First-principles data

rhombohedral SnHfO4 (R-3m) | PBE | cell volume per atom: 11 Å^3/atom
antiperovskite Mn3InC (Pm-3m) | r2SCAN+rVV10 (remark: doubtful) | cell volume per atom: 13 Å^3/atom
cubic Ga4SbAs3 (P-43m), +1.5% uniaxial strain parallel to [110] | PET-OMAD-S (machine-learned potential) | cell volume per atom: 24 Å^3/atom
α-cristobalite silicon dioxide (P4_12_12), biaxially strained by +3.6% in the (001) plane | CHGNet 0.3.0 (machine-learned potential) | cell volume per atom: 17 Å^3/atom; vs expt.: unstrained SiO2 (P41212): volume 14.35 Å³/atom (diffraction)
trigonal WNbS2Te2 (P3m1), +0.5% uniaxial strain parallel to [1-100] | PBE+D3(BJ) | cell volume per atom: 21 Å^3/atom
titanium mononitride (TiN), -0.8% uniaxial strain parallel to [111] | PET-OMAD-S (machine-learned potential) | cell volume per atom: 9 Å^3/atom; vs expt.: unstrained TiN (Fm-3m): volume 9.51 Å³/atom (diffraction)
orthorhombic Sn8AgAu (C222) | PBEsol | cell volume per atom: 25 Å^3/atom
rhombohedral GaIn7AsSb7 (R3m), +1.2% uniaxial strain parallel to [0001] | PBE | cell volume per atom: 35 Å^3/atom
hexagonal zirconium orthosilicate (ZrSiO4) (P6_3mc) | PBEsol | cell volume per atom: 23 Å^3/atom; vs expt.: ZrSiO4 (I41/amd): volume 10.91 Å³/atom (diffraction)
alpha-vanadium(V) oxide, at a pressure of 0.5 GPa | r2SCAN+D3(BJ)-ATM | cell volume per atom: 12 Å^3/atom; vs expt.: V2O5 (Pmmn) at ambient pressure: volume 12.65 Å³/atom (diffraction)
CaHgF2I2 (R-3m) | PBE | cell volume per atom: 37 Å^3/atom
face-centered cubic ruthenium metal | CHGNet 0.3.0 (machine-learned potential) | cell volume per atom: 14 Å^3/atom; vs expt.: Ru (P63/mmc): volume 13.55 Å³/atom (diffraction)
gallium(III) arsenide (GaAs) | PET-OMAD-S (machine-learned potential) | cell volume per atom: 23 Å^3/atom; vs expt.: volume 22.59 Å³/atom (diffraction)
monoclinic ZrCu (Cm), biaxially strained by +1% in the (001) plane | r²SCAN | cell volume per atom: 18 Å^3/atom
trigonal magnesium silicon nitride (MgSiN2) (P3m1) | RPBE | cell volume per atom: 11 Å^3/atom
B1 thulium antimonide | PBEsol | cell volume per atom: 29 Å^3/atom; vs expt.: volume 28.14 Å³/atom (diffraction)
tetragonal ScFeLa2O6 (P4/mmm), at a pressure of 5 GPa | PBE | cell volume per atom: 12 Å^3/atom
orthorhombic SnSiO4 (Cmmm), biaxially strained by -0.8% in the (100) plane | PBE | cell volume per atom: 10 Å^3/atom
trigonal Bi5SbSe2Te7 (P3m1), biaxially strained by +0.5% in the (0001) plane | GFN1-xTB (tight binding) | cell volume per atom: 29 Å^3/atom
MoSeTe (P-6m2) | LDA | cell volume per atom: 22 Å^3/atom
tetragonal CdHg6Li (P4/mmm) | PBEsol | cell volume per atom: 21 Å^3/atom
rhombohedral SbInSeTe2 (R3m) | PBE+D3(BJ) | cell volume per atom: 29 Å^3/atom
tetragonal InScP2 (P4/mmm) | rVV10 | cell volume per atom: 21 Å^3/atom
B2 nickel monoaluminide (Pm-3m) | LAK | cell volume per atom: 12 Å^3/atom; vs expt.: volume 11.96 Å³/atom (diffraction)
triclinic CaGe2O5 (P-1), +1.5% uniaxial strain parallel to [010] | rigid-ion Morse (force field) | cell volume per atom: 12 Å^3/atom; vs expt.: unstrained CaGe2O5 (P-1): volume 11.35 Å³/atom (diffraction)
TaNbCN (P-6m2), -1% biaxial strain in the (0001) plane | PET-MAD-S 1.6 (machine-learned potential) | cell volume per atom: 11 Å^3/atom
cubic antiperovskite Na3OI | SevenNet-0 (machine-learned potential) | cell volume per atom: 21 Å^3/atom
α-titanium | revPBE | cell volume per atom: 18 Å^3/atom; vs expt.: volume 17.66 Å³/atom (diffraction)
tetragonal platinum diantimonide (PtSb2) (I4/mmm) | PBE+D3(BJ) | cell volume per atom: 22 Å^3/atom; vs expt.: PtSb2 (Pa-3): volume 22.28 Å³/atom (diffraction)
orthorhombic Au2Cs2Br3Cl3 (Fmm2) | PBE+D3(BJ) | cell volume per atom: 32 Å^3/atom
hexagonal Pt6MoNb (P-6m2), +1% uniaxial strain parallel to [0001] | rev-vdW-DF2 | cell volume per atom: 16 Å^3/atom
orthorhombic NbCrO2S2 (Cmmm) | MACE-MPA-0 (machine-learned potential) | cell volume per atom: 15 Å^3/atom